Computed values

MACE-MPA-0 (machine-learned potential) predicts that GaAlInP2As in Cm has a bulk modulus B of 73 GPa.
SevenNet-l3i5 (machine-learned potential) gives Li2PtSb in F-43m an E_form of -0.7 eV atom⁻¹.
PBEsol+D3(BJ) predicts that alpha-SnO in P4/nmm (remark: doubtful: it includes the strain energy of another functional's geometry) has an E_form of -1.4 eV atom⁻¹. As measured, it has a formation enthalpy of -285.8 kJ/mol (romarchite).
HSE03 predicts that the (11-20) surface of Pb5S2Se2Te in R-3m (4.3 Å film) has a theoretical electronic band gap of 1.9 eV.
PBEsol gives a (11-20)-oriented surface of Zn4S3Se in P3m1 (thickness t = 9.6 Å) an ionisation energy of 6.0 eV.
PBE predicts that Ti6CN5 in Cmmm has an a-axis lattice constant of 4.255 Å, a lattice constant b of 12.81 Å, a cell parameter along the c axis of 4.256 Å, a ρ_calc of 5.286 g cm⁻³, an average nearest-neighbour interatomic distance of 2.120 Å and a shortest nearest-neighbor distance of 2.105 Å.
vdW-DF-cx gives a neutral Cs vacancy in Cs2SnI6 in Fm-3m (36-atom cell) (remark: doubtful) a net magnetic moment of the simulation cell (spin only) of 0.000 μ_B and a maximum local spin moment of 0.000 μ_B.
PBEsol gives monoclinic HfO2 in P21/c an a-axis lattice constant of 5.099 Å, a lattice constant b of 5.174 Å, a cell parameter along the c axis of 5.265 Å and a lattice angle β of the conventional cell of 99.59 degrees. Experiment gives it a = 5.116, b = 5.172, c = 5.295 Å (on the paper's own axes).
HSEsol predicts that an atomically thin sheet of Sb2SeTe2 in R3m (3 ML) has a theoretical electronic band gap of 0.2 eV. Measurements on bulk Sb2SeTe2 (alloy, R-3m) find a band gap of 0.38 eV (4.2 K, infrared transmission).
LDA predicts that an atomically thin sheet of 2H-TaS2 in P63/mmc (4 ML) has an electron work function of 6.2 eV. As measured, TaS2 (P63/mmc) has a work function of 5.6 eV.
r2SCAN predicts that a substitutional Sn impurity at the Ta site in C15 TaV2 in Fd-3m (1/8 substitution) has an a-axis lattice constant of 7.118 Å, an average bond length at the dopant site (16 nearest neighbors) of 3.030 Å and a lattice volume change on a per-atom basis of 0.695 %.
RPBE+D3 gives a (010)-oriented surface of In6As5Sb in Cm (thickness t = 13.1 Å) an ionisation energy of 4.6 eV.
HSE06 gives LiP5 in Pna21 a theoretical electronic band gap of 2.0 eV.
HSE06 predicts that BaSrTe4O12 in Amm2 (remark: doubtful: it includes the strain energy of another functional's geometry) has a ΔE_mix vs. Cmcm BaTe2O6 and Cmcm SrTe2O6 of 1.425 meV/atom.
PBE predicts that a (100)-oriented surface of In3P2Sb in I-4m2 (thickness t = 6.5 Å) (remark: doubtful: it includes the strain energy of another functional's geometry) has an E_surf of 0.5 J m-2.
r2SCAN gives Nb2CSb MAX phase a volume per atom of 16 A^3/atom.
PBE+D3(BJ) predicts that SbAsS3 in Pmn21 (remark: doubtful: the cell and its end members may not have kept one structure) has a ΔE_mix vs. Pnma Sb2S3 and Pnma As2S3 of 17.63 meV/atom.
r2SCAN+rVV10 predicts that the (110) surface of zinc-blende AlAs in F-43m (4.1 Å film) (remark: doubtful: it includes the strain energy of another functional's geometry) has an E_surf of 0.8 J m-2.
PBE predicts that a (11-20)-oriented surface of ScTiCN in R3m (thickness t = 7.8 Å) has an E_surf of 2.8 J m-2.
LDA predicts that Ta2WVO8 in P2/m has a net spin moment of 0.1 μB per atom.
PBE predicts that spinel ZnCr2S4 in Fd-3m has a net spin moment of 0.9 μB per atom. Experimentally, ZnCr2S4 (Fd-3m) has a saturation moment per atom of 0.8571 μB (single crystal, in a saturating field, 1.5 K, pulsed-field magnetisation).
PBEsol predicts that a neutral vacancy on the As sublattice (site 3 of 3) in InGaPAs in P1 (cell size N_atoms = 24) has a mean outward displacement of first-shell atoms from the defect site of -0.198 Å and a largest displacement magnitude among host-lattice atoms of 0.521 Å.
r2SCAN+D3(BJ) gives a sheet of InTe in P-6m2 (1 layer) an average nearest-neighbour interatomic distance of 2.815 Å, a thickness between the outermost atoms of 5.549 Å and an a-axis lattice constant of 4.311 Å.
TPSS predicts that a neutral vacancy on the Zr sublattice in ZrPtSi in Pnma (cell size N_atoms = 24) has a theoretical energy gap between occupied and unoccupied states of 0.000 eV.
r2SCAN gives a neutral Ag vacancy in SrAg2Ge2 in I4/mmm (25-atom cell) a DOS near EF (about ±0.4 eV) of 0.345 states/eV per atom.
PBE gives a (100)-oriented surface of WHfO4 in Pmn21 (thickness t = 7.6 Å) an E_surf of 1.3 J m-2.
HSE06@PBE predicts that a (10-10)-oriented surface of Pb6S5Se in P-3m1 (thickness t = 3.7 Å) has a theoretical electronic band gap of 1.6 eV.
PBE gives a (100)-oriented surface of WTiO4 in Imm2 (thickness t = 8.0 Å) an E_surf of 0.6 J m-2.
SevenNet-0 (machine-learned potential) gives HfZr2N3 in P-3m1 a volume per atom of 12 A^3/atom.
PBE gives a neutral vacancy on the Hf sublattice in HfNbCrN3 in P3m1 (24-atom supercell, elemental reference states) (remark: doubtful: the cells may differ in a second way, such as a distortion that only some of them made, so their differences needn't come from the stated change) a formation enthalpy of 1.6 eV.
PBE gives HfSnO4 in P21212 a volume per atom of 12 A^3/atom.
r2SCAN+D4 gives neutral antisite Zn on the In sublattice in InGaZnO4 in Imma (cell size N_atoms = 28) a net magnetic moment of the simulation cell (spin only) of 1 μ_B and a maximum local spin moment of 0.130 μ_B.